Simulation summary

Task: estimate the DFT-PBEsol result for the (100) orthorhombic CaAg surface [Cmcm] (8.2 Å film).
Answer: calculated band gap 0.00 eV

Task: estimate the HSE06@PBE result for monoclinic YGaInN3 [Cm].
Answer: calculated band gap 2.89 eV

Experimentally, ScAs (Fm-3m) has a band gap of 0 eV (metallic, no gap).
Task: estimate the DFT-r2SCAN result for rock salt ScAs.
Answer: calculated band gap 0.00 eV

When bulk SiO2 (P42/mnm) is measured, the optical gap is 8.75 eV (single crystal, 290 K, optical absorption threshold).
Q: What does DFT (LDA) give for the (001) rutile-type SiO2 surface (9.4 Å film)?
A: The calculated band gap is 2.59 eV.

Q: What does DFT-HSE06 give for monoclinic ordered Hf0.5Zr0.5S2 [P2/m]?
A: The calculated band gap is 1.49 eV.

Experimentally, MgZn3O4 (alloy, P63mc) has a band gap of 3.83 eV (film, optical absorption).
Q: What does DFT-PBE give for the (010) surface of MgZn3O4 [Amm2] (11.9 Å film) (remark: doubtful: the gap is so narrow that the bands may be crossed or inverted)?
A: The calculated band gap is 0.09 eV.

Task: estimate the DFT-PBEsol result for rhombohedral YAlO3 [R-3c].
Answer: calculated band gap 5.05 eV

Q: What does DFT-r2SCAN give for a (0001) film of Ti3Pb (about 10 Å thick)?
A: The calculated band gap is 0.00 eV.

Task: estimate the DFT-PBEsol result for orthorhombic ZrHf2GeO8 [Pmm2].
Answer: calculated band gap 3.90 eV

Q: What does DFT-PBEsol give for the (001) orthorhombic PtNi2 surface [Immm] (11.6 Å film)?
A: The calculated band gap is 0.00 eV.

Q: What does DFT-HSE06 give for monoclinic Cd3Hg3Se2STe3 [Cm]?
A: The calculated band gap is 0.16 eV.

Task: estimate the DFT-PBEsol result for cubic Mn4CoNi3Al4Si4 [P-43m].
Answer: calculated band gap 0.00 eV

Experimentally, bulk LaPd3 (Pm-3m) has a band gap of 0 eV (a metal, no gap).
Q: What does DFT-PBEsol give for the (111) L12 LaPd3 surface (9.6 Å film)?
A: The calculated band gap is 0.00 eV.

Q: What does DFT-HSE06 give for the (001) monoclinic ordered Sn0.5Ge0.5O2 surface [P21/c] (4.9 Å film)?
A: The calculated band gap is 2.43 eV.

Task: estimate the SCAN result for orthorhombic K2PbPCl [Cmmm].
Answer: calculated band gap 0.00 eV

Task: estimate the DFT-PBEsol result for monoclinic K2Zn2O3 [P21/c].
Answer: calculated band gap 1.45 eV

Task: estimate the LDA (VWN) result for trigonal Si3H [P-3m1].
Answer: calculated band gap 0.77 eV

Experiment gives ZrSiO4 (amorphous) a band gap of 6.0 eV.
Q: What does DFT-HSE06 give for scheelite-type ZrSiO4?
A: The calculated band gap is 5.94 eV.

Task: estimate the DFT-PBE result for RuTeSe [P213].
Answer: calculated band gap 0.30 eV

Experimentally, ZnS (P63mc) has a band gap of 3.84 eV (6H).
Task: estimate the PBE0@PBE result for 6H-ZnS.
Answer: calculated band gap 3.95 eV

Experiment gives NaSbO3 (ilmenite, R-3) a band gap of 3.6 eV.
Q: What does DFT-r2SCAN give for perovskite NaSbO3?
A: The calculated band gap is 2.06 eV.

Q: What does DFT-PBEsol give for tetragonal CeRh2P2 [P4/nmm]?
A: The calculated band gap is 0.00 eV.

When TiO2 (anatase, I41/amd) is measured, the band gap is 3.2 eV (bulk).
Task: estimate the DFT (LDA) result for trigonal TiO2 [P3221].
Answer: calculated band gap 3.59 eV

Q: What does DFT-PBE give for the (11-20) hexagonal Ir2GaPb surface [P-6m2] (7.9 Å film)?
A: The calculated band gap is 0.00 eV.